Computed values

Calculations on α-Sn with DFT (PBE) yield a Poisson's ratio (Hill average) of 0.259, a Vickers hardness (empirical estimate) of 3.175 GPa, a longitudinal speed of sound in a polycrystal of 3.462 km/s, a transverse speed of sound in a polycrystal of 1.974 km/s and an elastic Debye temperature of 196.8 K. When it is measured, the Debye temperature is 210 K (gray, calorimetric, low-temperature limit). When Sn (I41/amd) is measured, the Poisson's ratio is 0.36, the Vickers hardness is 5 kgf/mm², or 0.049 GPa and the transverse speed of sound is 1670 m/s (298 K, rolled). When Sn (phase not stated) is measured, the longitudinal speed of sound is 3.32 km/s (plate (bulk) velocity).
With DFT (PBE), we obtain for SnSiO4 in P2_1 (+1% biaxial strain in the (001) plane) a volume of 18.7 Å³ per atom.
Calculations on MnP-type PdSi in Pnma (+0.75% biaxial strain in the (001) plane) with DFT (PBE) yield a lattice constant a of 5.659 Å, a lattice constant b of 3.486 Å, a lattice constant c of 6.144 Å, a density of 7.370 g/cm³, a mean distance to the nearest neighbour of 2.462 Å and a shortest distance from Si to its first shell of neighbours of 2.462 Å. In experiments on PdSi (Pnma), a = 5.617, b = 3.391, c = 6.153 Å (diffraction, on the paper's own axes). In experiments on unstrained PdSi (Pnma), the density is 7.69 g/cm³.
Calculations on CaPbSn2O6 (calcium lead tin oxide) in P4/mmm (at 5 GPa) with DFT (PBEsol) yield a lattice constant a of 4.008 Å, a lattice constant c of 8.018 Å, a density of 7.488 g/cm³, a mean distance to the nearest neighbour of 2.162 Å, a shortest distance from Ca to its first shell of neighbours of 2.783 Å and a longest distance from Ca to its first shell of neighbours of 2.834 Å.
Calculations on the Ta-Nb-Co compound TaNbCo6 in P4/mmm (-1% uniaxial strain along [100]) with DFT (PBEsol) yield a lattice constant c of 7.194 Å, a density of 11.35 g/cm³, a mean distance to the nearest neighbour of 2.525 Å, a shortest distance from Ta to its first shell of neighbours of 2.527 Å, a longest distance from Ta to its first shell of neighbours of 2.545 Å and a mean transverse strain of 0.330 %.
Calculations on K3Cl2I in P-6m2 (at 6 GPa) with DFT-LDA yield a computed band gap of 3.18 eV.
Calculations on In2Sc3N5 (indium scandium nitride) in C2/m with MACE-MPA-0 (machine-learned potential) yield a volume of 12.0 Å³ per atom.
Calculations on YMoSe3 (yttrium molybdenum selenide) in P3m1 (+1.2% biaxial strain in the (0001) plane) with PBE+D3(BJ) yield a net moment of 0.28 μB per atom.
Calculations on Cu2O in Pn-3m (+3% uniaxial strain along [111]) with PET-MAD-S 1.6 (machine-learned potential) yield a lowest optical phonon at the zone centre (negative if imaginary) of 59.71 cm⁻¹.
With PET-OMat-S (machine-learned potential), we obtain for Sn4PbSi3 (tin lead silicide) in Pmm2 a volume of 30.6 Å³ per atom.
With DFT (PBEsol), we obtain for a 2D sheet of GeGaSbTe4 (+2.4% biaxial strain in its plane) (remark: doubtful: the gap is so narrow that the bands may be crossed or inverted) a computed band gap of 0.14 eV.
Calculations on Sn2Ge3 (tin germanide) in R-3m with PET-OMat-S (machine-learned potential) yield a volume of 28.8 Å³ per atom.
With DFT (PBE), we obtain for BaSrSi4 (barium strontium silicide) in P2/m a density of states within about 0.2 eV of the Fermi level of 0.273 states/eV per atom.
Calculations on Ba2LaNi3O7 (barium lanthanum nickel oxide) in Pmmm with PBE+U yield an energy of formation of -2.22 eV per atom.
With SevenNet-l3i5 (machine-learned potential), we obtain for NiAs-type MoN in P63/mmc (+0.8% biaxial strain in the (11-20) plane) a volume of 10.3 Å³ per atom. In the lab, unstrained MoN (P63mc) shows a volume of 10.01 Å³/atom (diffraction).
Calculations on SnGe (tin germanide) in P6_3mc with GFN1-xTB (tight binding) yield an elastic constant C44 of 19.32 GPa.
Calculations on the Ba-Sr-In compound BaSrIn6 in Fm-3m with PET-MAD-S 1.6 (machine-learned potential) yield a volume of 29.6 Å³ per atom.
Calculations on Bi2Sb2Se3Te3 in Pm (-1% biaxial strain in the (001) plane) with PBE+D3(BJ) yield a lattice constant a of 7.212 Å, a lattice constant b of 4.159 Å, a lattice constant c of 10.24 Å, a density of 7.129 g/cm³, a mean distance to the nearest neighbour of 2.903 Å and a shortest distance from Bi to its first shell of neighbours of 2.868 Å.
Calculations on KLaSn2O6 (potassium lanthanum tin oxide) in P4/mmm (+4.5% shear strain between [110] and [001]) with optB86b-vdW yield a computed smallest direct gap of 2.139 eV.
With PET-OMat-S (machine-learned potential), we obtain for Sr2FeTeO6 in Fm-3m a volume of 13.2 Å³ per atom.
With PW91, we obtain for a 2D sheet of W2Se3S (+2% biaxial strain in its plane) a mean electron mass of 0.31 electron masses.
Calculations on BaAg2Pb in R-3m (-3% uniaxial strain along [0001]) with DFT-LDA yield a density of states within about 0.2 eV of the Fermi level of 0.312 states/eV per atom and a mean Fermi velocity of 6.616 10⁵ m/s.
With CHGNet 0.3.0+D3(BJ) (machine-learned potential), we obtain for a sheet of WMo2S6 (+2.4% biaxial strain in its plane) an energy relative to the unstrained cell of 15.62 meV/atom and a mean in-plane stress, positive in tension of 3.554 N/m.
With DFT (PBE), we obtain for ScGaO3 (scandium gallium oxide) in R32 (on the lattice of InGaO3) a mean electron mass of 0.39 electron masses.
With CHGNet 0.3.0 (machine-learned potential), we obtain for Si2GeO6 in C222 (-3% biaxial strain in the (100) plane) an energy relative to the unstrained cell of 12.42 meV/atom and a mean in-plane stress, positive in tension of -4.405 GPa.
With DFT-LDA, we obtain for AuMnC2O6 in R-3 (at 20 GPa) a lattice constant a of 4.674 Å, a lattice constant c of 13.52 Å, a density of 7.243 g/cm³, a mean distance to the nearest neighbour of 1.436 Å, a shortest distance from O to its first shell of neighbours of 1.278 Å and a longest distance from O to its first shell of neighbours of 1.278 Å.
Calculations on WMoSSe3 in P3m1 (+2% biaxial strain in the (0001) plane) with GFN1-xTB (tight binding) yield a volume of 19.4 Å³ per atom.
With DFT (PBEsol), we obtain for In2SbAs in P-4m2 a volume of 31.4 Å³ per atom.
Calculations on GaB2N2P in P3m1 with r2SCAN meta-GGA yield a mean electron mass of 0.31 electron masses.
With DFT (PBE), we obtain for CrMoN2 (chromium molybdenum nitride) in P-3m1 (+3% biaxial strain in the (0001) plane) (remark: doubtful) a strain normal to the (0001) plane of -1.555 %.
Calculations on the Au-Ag compound AuAg2 in I4/mmm with MACE-MPA-0 (machine-learned potential) yield a volume of 18.2 Å³ per atom.
Calculations on Zn3PBi in Pmm2 (+2.4% biaxial strain in the (001) plane) with DFT (PBEsol) (remark: doubtful) yield an energy relative to the unstrained cell of 3.649 meV/atom.